Calculated properties

At the SevenNet-0 (machine-learned potential) level, Ca₂Pt₄Si₃Ta in P-4m2, no. 115 shows a C44 of 31.52 GPa, a Voigt-Reuss-Hill Poisson ratio ν_VRH of 0.411, a speed of sound (longitudinal, polycrystalline) of 4.269 km/s, a S-wave velocity of the polycrystalline material of 1.657 km/s and an elastic-constant Debye temperature T_D of 212.9 K.
At the PET-MAD-S 1.6 (machine-learned potential) level, As₂LiPdSr₂ in P-6m2, no. 187 (-1% uniaxial strain along [010]) shows an energy difference ΔE with respect to the unstrained lattice of 0.584 meV/atom and a uniaxial stress (+ tensile, − compressive) of -0.759 GPa.
At the vdW-DF-C09 level, Sc5Rh4Cu in P4/mmm shows an average DOS within approximately ±0.2 eV of the Fermi level of 0.440 states/eV per atom.
At the DFT-PBEsol level, Pd₂Si₃TiZr₂ in Cmc2₁, no. 36 shows a formation enthalpy of -0.97 eV/atom.
At the DFT-r2SCAN level, Ga₂Np in Fd-3m, no. 227 shows a volume per atom of 20.0 A^3/atom.
According to DFT-r2SCAN, CuFe₂Ni₂Ru in C2, no. 5 (spins up-up-down) (remark: doubtful) has a total energy with respect to the ferromagnetically initialised state of 98.27 meV per Fe atom.
At the MACE-MPA-0 (machine-learned potential) level, ClCsSe₃ in R3m, no. 160 (remark: doubtful: it relaxed to a cell whose proportions differ from the given one's by over 8%) shows a formation enthalpy of -0.48 eV/atom.
At the HSE06+D3(BJ) level, Br₂₂C₁₀ in P-1, no. 2 shows a volume per atom of 24.5 A^3/atom.
At the vdW-DF2 level, Cr2ZrS4 in C2/m (spins alternating (100) planes) shows a net magnetic moment μ of 0.00 Bohr magnetons per atom.
According to r2SCAN+rVV10, C6H4F8N2O6 in P-1 (-0.8% biaxial strain in the (100) plane) has a volume per atom of 10.0 A^3/atom. As measured, unstrained C6H4F8N2O6 (P-1) has a volume of 11.69 Å³/atom (293 K, diffraction).
According to M05-2X, HgPb₄SSe₄ in R3m, no. 160 has a calculated direct band gap of 3.933 eV.
According to DFT-r2SCAN, Ag₆CuSb₂ in P-62m, no. 189 has a formation enthalpy of 0.16 eV/atom.
According to DFT-r2SCAN, Co₅In₂Ni in R3m, no. 160 (-2% biaxial strain in the (10-10) plane) has an average DOS within approximately ±0.2 eV of the Fermi level of 0.787 states/eV per atom, a DOS spin polarization near E_F of -60.96 %, a highest spin magnetic moment among all atomic sites of 2.152 Bohr magnetons, an energy difference ΔE with respect to the unstrained lattice of 2.062 meV/atom and a mean in-plane stress σ_∥ (positive = tensile) of -1.083 GPa.
At the PET-OMAD-S (machine-learned potential) level, AsGa₆P₄Sb in C222, no. 21 shows a G_Hill of 40.25 GPa, a VRH-averaged elastic modulus E of 101.5 GPa, a Voigt-Reuss-Hill Poisson ratio ν_VRH of 0.262, a Vickers hardness predicted by an empirical model of 6.078 GPa, a speed of sound (longitudinal, polycrystalline) of 5.151 km/s and a S-wave velocity of the polycrystalline material of 2.927 km/s.
At the DFT-HSE06 level, As2Ge3S3Te3 in R3m shows an average DOS within approximately ±0.4 eV of the Fermi level of 0.161 states/eV per atom.
According to DFT-r2SCAN, GaInS₂ in P3m1, no. 156 (on the lattice of InGaSe2) has a hole effective mass (harmonic mean over directions) of 0.749 m_e.